DFT results

According to DFT-r2SCAN, orthorhombic BaP (space group No. 71) has a volume of 35.2 Å³ per atom.

According to PET-MAD-S 1.6 (machine-learned potential), rhombohedral ordered SnSe0.8Te0.2 (space group No. 166) has a bulk modulus of 47 GPa.

According to PET-OMat-S (machine-learned potential), YScCuAg (space group F-43m) has a bulk modulus of 72 GPa.

According to DFT (LDA), monoclinic ordered Al0.25In0.75Te2 (space group No. 12) (keeping the AlIn3Se8 lattice) has a computed band gap of 0.00 eV.

According to DFT (LDA), trigonal ZrCo2P2 (space group No. 164) (under 3 GPa) has a computed band gap of 0.00 eV.

According to PBE0-1/3+SOC, triclinic CuAgGeS2Te (space group No. 1) has a computed band gap of 2.43 eV.

At the DFT-PBEsol level, cubic gallium antimonate (space group No. 216) shows a volume of 25.0 Å³ per atom.

According to DFT-HSE06, monoclinic MgY2F8 (space group No. 12) (uniaxial strain ∥ [010]: -1.5%) has a computed band gap of 9.59 eV.

At the DFT-HSE06 level, Rb2SO2F4 (space group I4/mmm) (remark: without LO-TO splitting) shows a highest zone-center phonon frequency of 1157 cm⁻¹.

At the DFT-PBEsol level, tetragonal RbCsCaH4 (space group No. 107) shows a formation energy of -0.36 eV per atom.

At the DFT-HSE06 level, MgAl2O4 spinel (space group Fd-3m) shows a computed band gap of 7.21 eV.

According to DFT-PBEsol, hexagonal strontium monoxide (space group No. 194) (initial space group P63/mmc) has a static dielectric constant of 10.3. Experimentally, SrO (Fm-3m) has a static permittivity of 13.3 (273 K, dielectric measurement at 2 MHz).

At the B3LYP level, Cd2STe (space group P-4m2) (+3.6% uniaxial strain along [100], other dimensions held) shows a computed smallest direct gap of 1.413 eV.

At the DFT-HSE06 level, Cu4TaNb3O12 (space group C2) shows a formation energy of -2.10 eV per atom.

At the MACE-MPA-0 (machine-learned potential) level, hexagonal Ti4SnC2Se (space group No. 187) shows a lowest optical phonon at the zone centre (negative if imaginary) of 78.84 cm⁻¹.

At the DFT-HSE06 level, trigonal SrLaAg2Sb2 (space group No. 164) (remark: doubtful: it includes the strain energy of another functional's geometry) shows a formation energy of -0.87 eV per atom.

At the HISS level, tetragonal Co2CuAl (space group No. 139) (remark: doubtful: the cell isn't fully relaxed; without LO-TO splitting) shows a highest zone-center phonon frequency of 358 cm⁻¹.

At the rev-vdW-DF2 level, LaScS2 (space group P4/mmm) (on the lattice of LaYS2) shows a computed band gap of 0.00 eV.

According to r2SCAN+rVV10, monoclinic HfZrSe2Te2 (space group No. 12) has a formation energy of -1.27 eV per atom.

According to DFT-PBEsol, Li2HfWO6 (space group R-3) has an elastic Debye temperature of 520.6 K.

At the DFT-r2SCAN level, orthorhombic Mg2InSc3Cu6 (space group No. 71) shows a formation energy of -0.26 eV per atom.

According to DFT-HSE06, BaCaMg (space group Imma) has a computed band gap of 0.00 eV.

According to r2SCAN-L, orthorhombic NbW2Mo9 (space group No. 71) (remark: doubtful: it includes the strain energy of another functional's geometry) has an energy of mixing from NbMo3 and WMo3 in the Immm structure of -4.387 meV/atom.

According to DFT-HSE06, trigonal BaNiBiO6 (space group No. 149) (keeping the BaPtBiO6 lattice) (remark: doubtful: the run may have ended in a false, metastable or unconverged electronic or spin state; without LO-TO splitting) has a highest zone-center phonon frequency of 737 cm⁻¹.

According to r2SCAN+D3(BJ), tetragonal SrCu2GeSi (space group No. 107) (keeping the SrAg2GeSi lattice) has a density of states within about 0.2 eV of the Fermi level of 0.352 states/eV per atom.

At the PET-MAD-S 1.6 (machine-learned potential) level, trigonal HfWS2Te2 (space group No. 156) (remark: doubtful: it includes the strain energy of another functional's geometry) shows a formation energy of -0.74 eV per atom.

According to DFT-HSE06, hexagonal CaPtGa (space group No. 194) has a computed band gap of 0.00 eV.

At the DFT-PBEsol level, tetragonal CaGeN (space group No. 129) (uniaxial strain ∥ [001]: +3%) shows a lowest optical phonon at the zone centre (negative if imaginary) of 116.8 cm⁻¹.

According to DFT-PBEsol, hexagonal Au3Al (space group No. 194) has a density of states within about 0.2 eV of the Fermi level of 0.315 states/eV per atom.

According to r2SCAN+rVV10, hexagonal Ni2GaSb (space group No. 187) has a formation energy of -0.26 eV per atom.

According to PET-OMat-S (machine-learned potential), orthorhombic PdCd2Ga (space group No. 69) has a formation energy of -0.20 eV per atom.

At the PET-OMAD-S (machine-learned potential) level, monoclinic Ga4SiO8 (space group No. 12) (biaxially strained by +4.5% in the (001) plane) shows an energy relative to the unstrained cell of 41.01 meV/atom and a mean in-plane stress, positive in tension of 13.42 GPa.